Computed values

| Formula | Symmetry | System | Functional | Remark | Result | measured |
|---|---|---|---|---|---|---|
| Sn8Fe7CdCu16Se32 | #121 | - | r2SCAN | - | elastic shear modulus 24 GPa; modulus of elasticity in tension 64 GPa | - |
| MgO | Fm-3m | start: r²SCAN | GW (G0W0@r2SCAN) | - | theoretical band gap Eg 8.12 eV | band gap = 7.8 eV (direct) |
| pseudobrookite TiSc2O5 | - | - | r2SCAN | - | E_form -3.67 eV per atom | - |
| niobium iridium silicide (NbIrSi) | #189 | nonmagnetic calculation | r2SCAN | - | density ρ 11.68 g/cm^3; cohesive energy (E_coh) 6.90 eV per atom; density of states at the Fermi energy 0.752 per eV per atom | - |
| barium ytterbium zinc oxide (Ba5Yb8Zn4O21) | #87 | - | HSE06 | - | E_form -2.80 eV per atom | - |
| erbium nickel germanide (ErNi4Ge) | #65 | - | r2SCAN | 4f levels left out | theoretical band gap Eg 0.00 eV | - |
| chalcopyrite SnCdP2 | - | - | HSE06 | - | theoretical smallest direct gap 1.15 eV | band gap = 1.17 eV (chalcopyrite, direct, lowest interband transition A) |
| lithium chromium oxide (Li4CrO5) | #15 | - | r2SCAN+rVV10 | - | density ρ 2.86 g/cm^3; decomposition energy (negative if stable) 10 meV atom⁻¹; cohesive energy (E_coh) 4.55 eV per atom | - |
| mercury zinc telluride (HgZn2Te3) | #36 | - | r2SCAN+rVV10 | - | net magnetization 0.00 μB/atom | - |
| tantalum ruthenium antimonide (TaRuSb) | #216 | - | r2SCANh | - | theoretical smallest direct gap 2.70 eV; theoretical fundamental gap including spin–orbit effects 1.32 eV; density ρ 11.61 g/cm^3; decomposition energy (negative if stable) -159 meV atom⁻¹ | - |
| zirconium indium nitride (Zr3InN) | #63 | - | r2SCAN | - | density ρ 7.21 g/cm^3; decomposition energy (negative if stable) -52 meV atom⁻¹; cohesive energy (E_coh) 5.90 eV per atom; density of states at the Fermi energy 0.48 per eV per atom | - |
| magnesium gallium fluoride (MgGaF5) | #15 | - | r2SCAN | - | net magnetization 0.00 μB/atom | - |
| scandium zirconium sulfide (ScZrS2) | #166 | nonmagnetic calculation | r2SCAN | - | E_form -1.84 eV per atom | - |
| potassium dysprosium copper sulfide (K2Dy4Cu4S9) | #12 | - | HSE06 | 4f levels left out | theoretical smallest direct gap 1.95 eV; theoretical fundamental gap including spin–orbit effects 1.72 eV | - |
| Sr4Ti3O10 | I4/mmm | Sc on Ti's site | the study of a defect (r2SCAN, along one configuration coordinate) | - | FWHM of the defect emission band at 300 K 0.66 eV; total Huang-Rhys (HR) factor of the defect centre 17.7 | - |
| La5Au2As | Pbam | (120) surface | r2SCAN+rVV10 | - | surface energy σ 0.91 J/m^2 | - |
| Zn2P2S6 | C2/m | - | r2SCAN+rVV10 | - | E_form -0.53 eV per atom | - |
| titanium chromium germanide (Ti3Cr2Ge3) | #193 | nonmagnetic calculation | r2SCAN+rVV10 | - | E_form -0.46 eV per atom | - |
| MgGaAlSe4 | I-4 | - | a hybrid's calculation of manganese's light (HSE06 ΔSCF on r2SCAN+U's structure, scaled to measurement) | - | emission energy Eem of Mn²⁺ 2.136 eV | - |
| Pd6Au5As | P4mm | - | r2SCAN | - | density ρ 14.66 g/cm^3; decomposition energy (negative if stable) 71 meV atom⁻¹; cohesive energy (E_coh) 3.84 eV per atom; density of states at the Fermi energy 0.46 per eV per atom | - |
| PrAsO3 | #11 | - | r2SCAN+rVV10 | - | elastic shear modulus 57 GPa; modulus of elasticity in tension 146 GPa | - |
| ReCd16Si15N32 | #1 | - | r2SCAN | the magnetic order is undecided | max. atomic moment 0.56 Bohr magnetons; μ_0M_s 0.02 T; absolute value of the spin polarization at EF 77 %; energy of the lowest non-ferromagnetic order relative to the ferromagnetic state 0.0 meV per magnetic atom | - |
| RhSbAs(001) surface | #14 | - | r2SCAN+rVV10 | - | surface energy σ 1.34 J/m^2 | - |
| Ca3Ga3Ge2TaO14(01-11) surface | #150 | - | r2SCAN | may be polar | surface energy σ 1.23 J/m^2 | - |